{"compound": "PdCo2NiSi8", "space_group": "C2/m", "method": "MACE-MPA-0 (machine-learned potential)", "E_f [eV per atom]": -0.4}
{"compound": "Mo1 N1", "space_group": "#194", "method": "r²SCAN", "remark": "doubtful: it includes the strain energy of another functional's geometry", "E_f [eV per atom]": -0.5, "measured": "Mo1 N1 (phase not stated): formation enthalpy = -17 kcal/mol"}
{"compound": "Al6 As1 N5", "space_group": "#8", "method": "GGA-PBE", "E_f [eV per atom]": -1.1}
{"compound": "In5PAs4", "space_group": "Cm", "method": "GGA-PBEsol", "E_f [eV per atom]": -0.2}
{"compound": "In2 Mg1 Pb1", "space_group": "#194", "method": "PW91", "remark": "doubtful: it includes the strain energy of another functional's geometry", "E_f [eV per atom]": 0.1}
{"compound": "CoSi2", "space_group": "I4/mmm", "method": "LDA", "remark": "doubtful: it includes the strain energy of another functional's geometry", "E_f [eV per atom]": -0.2, "measured": "CoSi2 (Fm-3m): formation enthalpy = -102.9 kJ/mol, or -0.3555 eV/atom"}
{"compound": "H4 Sc1 Zr1", "space_group": "#166", "method": "r²SCAN", "remark": "doubtful: it includes the strain energy of another functional's geometry", "E_f [eV per atom]": -0.7}
{"compound": "ordered CdSe0.5Te0.5", "space_group": "#166", "method": "GGA-PBEsol", "E_f [eV per atom]": -0.3}
{"compound": "Ag1 Na1 Nb2 O6", "space_group": "#146", "method": "vdW-DF2", "remark": "doubtful: it includes the strain energy of another functional's geometry", "E_f [eV per atom]": -2.5}
{"compound": "Al4 As3 B4 Sb5", "space_group": "#156", "method": "PBE+D3", "remark": "doubtful: it includes the strain energy of another functional's geometry", "E_f [eV per atom]": 0.2}
{"compound": "FeCo2Si", "space_group": "Fm-3m", "method": "r²SCAN", "E_f [eV per atom]": -0.4, "measured": "formation enthalpy = -154 kJ/mol (powder, 298 K, high-temperature direct synthesis calorimetry)"}
{"compound": "InGaMgO4", "space_group": "R3m", "method": "r²SCAN", "remark": "doubtful: it includes the strain energy of another functional's geometry", "E_f [eV per atom]": -2.3}
{"compound": "Ni2 Si1 Ta1", "space_group": "#99", "method": "GGA-PBE", "E_f [eV per atom]": -0.3}
{"compound": "Al3 Cd3 Y2", "space_group": "#187", "method": "GGA-PBEsol", "E_f [eV per atom]": 0.1}
{"compound": "Al1 C2 Ga1 Mn6", "space_group": "#123", "method": "WC", "remark": "doubtful: it includes the strain energy of another functional's geometry", "E_f [eV per atom]": -0.2}
{"compound": "Hf3 O8 Sn1", "space_group": "#25", "method": "GGA-PBEsol", "E_f [eV per atom]": -3.1}